When RbAlTe2 [#140] is calculated with SG4 (remark: without LO-TO splitting), the top optical phonon is 337 cm-1.
When beta-hafnium molybdate is calculated with r2SCAN (remark: doubtful: the cell may not be fully relaxed; without LO-TO splitting), the top optical phonon is 1025 cm-1.
We ran rVV10 on SnGe2Sb2Te6 [#160] (remark: without LO-TO splitting) and found that its top optical phonon is 172 cm-1.
When AuBiOSe [#129] is calculated with rVV10 (remark: without LO-TO splitting), the top optical phonon is 385 cm-1.
When RaSr2Se3 [#164] ((11-20) plane strained biaxially by +2%, remaining dimensions unchanged) is calculated with PBEsol (remark: without LO-TO splitting), the top optical phonon is 169 cm-1.
We ran r2SCAN on Ba2Mg [#139] (lattice parameters set to Ba2Al values) (remark: without LO-TO splitting) and found that its top optical phonon is 176 cm-1.
We ran r2SCAN+D3(BJ) on RbScO2 [P4/nmm] (at 3 GPa) (remark: without LO-TO splitting) and found that its top optical phonon is 799 cm-1.
When Cs2KRbAu2P2 [#6] (at p = 2 GPa) is calculated with HSE06 (remark: without LO-TO splitting), the top optical phonon is 321 cm-1.
When ZrIn3 [#139] ((001) plane strained biaxially by +1.2%) is calculated with PET-MAD-S 1.6 (machine-learned potential) (remark: without LO-TO splitting), the top optical phonon is 175 cm-1.
When D022 VAl3 [I4/mmm] (-0.5% biaxial strain in the (110) plane) is calculated with MACE-MPA-0 (machine-learned potential) (remark: without LO-TO splitting), the top optical phonon is 338 cm-1.
When AgAs3O6 [#10] is calculated with HSE06 (remark: without LO-TO splitting), the top optical phonon is 652 cm-1.
We ran HSE06 on GeSi3 [#59] (remark: without LO-TO splitting) and found that its top optical phonon is 515 cm-1. When Si0.75Ge0.25 (diamond-type random alloy, Fd-3m) is measured, the highest zone-centre phonon is 502 cm⁻¹ (film, 300 K, Raman scattering).